## MnCo2Ge (Fm-3m)
DFT-LDA results
formation energy: -0.2 eV/atom
experiment: formation enthalpy = -126.4 kJ/mol (powder, 298 K, high-temperature direct synthesis calorimetry)

## RuFeV2 (#51), (2,2) superlattice
r²SCAN results
remark: doubtful: it includes the strain energy of another functional's geometry
formation energy: -0.2 eV/atom

## Au8CuAgIn2 (Pmma), 2 + 2 superlattice
GGA-PBEsol results
formation energy: -0.1 eV/atom

## GaAlNi3Ta (#47), (1,1) superlattice
r2SCAN-L results
remark: doubtful: it includes the strain energy of another functional's geometry
formation energy: -0.4 eV/atom

## Sc3SiS2 (Immm)
HSE results
formation energy: -1.7 eV/atom

## PtCuCr6 (#200), (1,1) superlattice
SevenNet-0 (machine-learned potential) results
formation energy: 0.0 eV/atom

## CoTi2Sc (#11)
MACE-MPA-0 (machine-learned potential) results
formation energy: -0.2 eV/atom

## VB (#62)
DFT-LDA results
remark: doubtful: it includes the strain energy of another functional's geometry
formation energy: -0.9 eV/atom
experiment: VB (Cmcm): formation enthalpy = -138.49 kJ/mol (298 K)

## LaCN2Cl (#11)
SevenNet-0 (machine-learned potential) results
formation energy: -1.3 eV/atom

## LaNiSnGe (Cmcm)
DFT-LDA results
remark: doubtful: it includes the strain energy of another functional's geometry
formation energy: -0.8 eV/atom

## V3Ti (#129)
r2SCAN+D3(BJ) results
formation energy: 0.0 eV/atom

## TaHfSi (#46)
r2SCAN+SOC results
remark: doubtful: it includes the strain energy of another functional's geometry
formation energy: -0.7 eV/atom

## Al2AuAgS4 (#156), (1,1) superlattice
GGA-PBEsol results
formation energy: -0.7 eV/atom

## Mo3Nb (#123)
GGA-PBEsol results
formation energy: -0.1 eV/atom

## LaAu2Sn2 (P4/nmm)
GGA-PBEsol results
formation energy: -0.7 eV/atom

## Cd5ZnSe2Te4 (#156)
MS2 results
remark: doubtful: it includes the strain energy of another functional's geometry
formation energy: -0.4 eV/atom

## BaRbP (#216)
RPA@r2SCAN results
formation energy: -0.8 eV/atom

## AgAu4La (#216)
GGA-PBEsol results
formation energy: -0.5 eV/atom

## ZrTiSi2 (Pmmm)
GGA-PBEsol results
formation energy: -0.6 eV/atom

## Te2Se, 2D slab
DFT-LDA results
formation energy: 0.1 eV/atom

## CdTiAl2 (P4/mmm)
r²SCAN results
formation energy: -0.3 eV/atom

## Cr2V2NbTa (#44), (1,1) superlattice
OFR2 results
formation energy: -0.1 eV/atom

## GaAlAg2Pd4 (#47), (1,1) superlattice
SevenNet-l3i5 (machine-learned potential) results
formation energy: -0.6 eV/atom

## Y3PAs2 (#139)
MS1 results
remark: doubtful: it includes the strain energy of another functional's geometry
formation energy: -1.7 eV/atom